| Crystal | Symmetry | System | measured | Method | Result |
|---|---|---|---|---|---|
| rock-salt NZr | Fm-3m | 2.5 GPa | - | MS2 | DOS near EF (about ±0.2 eV) 0.320 states/eV per atom; mean carrier speed at the Fermi energy 10.51 10⁵ m/s |
| CY2 | R-3m | +3% uniaxial deformation along [0001] | - | LDA | DOS near EF (about ±0.2 eV) 0.919 states/eV per atom; mean carrier speed at the Fermi energy 2.452 10⁵ m/s |
| body-centered cubic Li | - | under biaxial strain of -1.5% in the (001) plane | unstrained Li (Im-3m): plasma energy = 6.4 eV (Drude fit to optical data) | PBEsol | DOS near EF (about ±0.2 eV) 0.482 states/eV per atom; mean carrier speed at the Fermi energy 8.341 10⁵ m/s; intraband plasma frequency ωp (isotropic average) 6.721 eV; ħω_p,ab 6.735 eV; unscreened plasma frequency along c 6.695 eV; mean ρ0 × λ over crystal directions 9.400 10⁻¹⁶ Ω m² |
| PtSc | Pm-3m | constrained to the ScRu lattice | - | r2SCAN | DOS near EF (about ±0.2 eV) 0.535 states/eV per atom; mean carrier speed at the Fermi energy 8.056 10⁵ m/s; intraband plasma frequency ωp (isotropic average) 7.868 eV; mean ρ0 × λ over crystal directions 6.871 10⁻¹⁶ Ω m² |
| L12 Pt3Zn | - | - | - | r2SCAN | DOS near EF (about ±0.2 eV) 0.835 states/eV per atom; mean carrier speed at the Fermi energy 4.629 10⁵ m/s; intraband plasma frequency ωp (isotropic average) 6.594 eV; mean ρ0 × λ over crystal directions 6.733 10⁻¹⁶ Ω m² |
| K | Im-3m | uniaxial strain ∥ [110]: +2%, transverse dimensions constant | unstrained K (Im-3m): plasma energy = 3.94 eV (from optical plasma edge, core polarisation neglected) | PBEsol | DOS near EF (about ±0.2 eV) 0.742 states/eV per atom; mean carrier speed at the Fermi energy 8.339 10⁵ m/s; intraband plasma frequency ωp (isotropic average) 4.186 eV; mean ρ0 × λ over crystal directions 22.17 10⁻¹⁶ Ω m²; strain energy per atom 0.485 meV/atom; σ_uniaxial (tensile > 0) 0.116 GPa |
| AlCNW | P3m1 | - | - | optB86b-vdW | DOS near EF (about ±0.2 eV) 0.248 states/eV per atom; mean carrier speed at the Fermi energy 3.945 10⁵ m/s |
| L12 NbRh3 | - | - | - | LDA | DOS near EF (about ±0.2 eV) 0.553 states/eV per atom; mean carrier speed at the Fermi energy 5.379 10⁵ m/s |
| ordered Hf0.5Ti0.5Ge | P4/mmm | - | - | PBEsol | DOS near EF (about ±0.2 eV) 0.292 states/eV per atom; mean carrier speed at the Fermi energy 3.530 10⁵ m/s; Voigt–Reuss–Hill shear modulus 40.49 GPa; Hill Young's modulus EH 109.2 GPa; elastic stiffness c11 177.1 GPa; elastic stiffness c12 146.4 GPa |
| C2TaZr | R-3m | - | - | WC+SOC | DOS near EF (about ±0.2 eV) 0.288 states/eV per atom; mean carrier speed at the Fermi energy 7.158 10⁵ m/s |
| TaW2 | P-3m1 | - | - | LDA+SOC | DOS near EF (about ±0.2 eV) 0.414 states/eV per atom; mean carrier speed at the Fermi energy 7.681 10⁵ m/s |
| AlB2NP2 | Imm2 | - | - | RPBE | DOS near EF (about ±0.2 eV) 0.126 states/eV per atom |